Computed values

Crystal, Symmetry, Case, Method, Mean atomic volume [A^3/atom], experiment
CeBiSe2F2, R-3m, -, r2SCAN+rVV10, 23.5, -
LaIrPtSnGe, P4/nmm, -, GGA-PBE, 21.1, -
CsMnVO4, F-43m, -, r²SCAN, 21.6, -
CuFeF₆, R3̄, -, r²SCAN, 11.4, -
TlSbO₃, P3̄, -, r2SCAN+rVV10, 18.8, TlSbO3 (P6322): volume 17.40 Å³/atom (diffraction)
C₄Cl₆, R3̄, -, r2SCAN+rVV10, 21.3, -
LiGaSnS4, I-4, -, HSEsol, 22.7, -
NaPdPtZn₃, C222₁, -, r²SCAN, 18.4, -
ScVO₃, Pnma, -, r2SCAN+rVV10, 10.2, -
GdBiI₆, R3, -, r2SCAN+rVV10, 43.0, -
hexagonal BaI₂, -, -, GGA-PBE, 43.1, BaI2 (Pnma): volume 42.18 Å³/atom (diffraction)
CsAlTi₂O₆, C2/m, -, r2SCAN+rVV10, 13.8, -
LiWN₂Cl₄, I4̄, -, r2SCAN+U+rVV10, 20.8, -
Y₂NiPt, Pmc2₁, -, r²SCAN, 21.2, -
CsScI₃, P6₃/mmc, -, r2SCAN+rVV10, 39.5, -
Rh2Te, I4/mmm, -, GGA-PBE, 18.5, -
TaOF₃, Cmcm, -, GGA-PBE, 15.6, -
MnSiF₇, P2₁, -, r2SCAN+U+rVV10, 12.8, -
MnV₃O₄, R3̄m, -, r2SCAN+U, 10.3, -
BaMn₂O₈, Fddd, non-spin-polarized, r2SCAN+U, 16.7, -
NaGeON, Pca2₁, -, r²SCAN, 12.9, -
Mn₄SnTe₅, C222₁, -, r2SCAN+rVV10, 25.9, -
BeAl₂S₄, Fd3̄m, -, r²SCAN, 16.4, -
Rh₄Sn₃Sb₆Se₃, R3, -, r2SCAN+rVV10, 23.8, -
Mn2Au2SnSb, P-4m2, -, r²SCAN, 21.7, -
Cs₆AlSb₃, P2₁/m, -, r2SCAN+rVV10, 43.5, volume 44.02 Å³/atom (diffraction)
Na2SrCdAs2, Pmc21, -, r²SCAN, 25.0, -
Li6CoAl3, P4/mmm, -, GGA-PBE, 16.2, -
BaMg2Ge2, I4/mmm, -, GGA-PBE, 25.2, volume 24.71 Å³/atom (diffraction)
V₂MnSi₂, P4/mbm, -, r²SCAN, 13.0, -
Fe₂Mo₃O₈, R3m, -, r2SCAN+U, 11.7, Fe2Mo3O8 (P63mc): volume 11.20 Å³/atom (diffraction)
NaNiMnO4, P21/m, -, r²SCAN, 11.2, -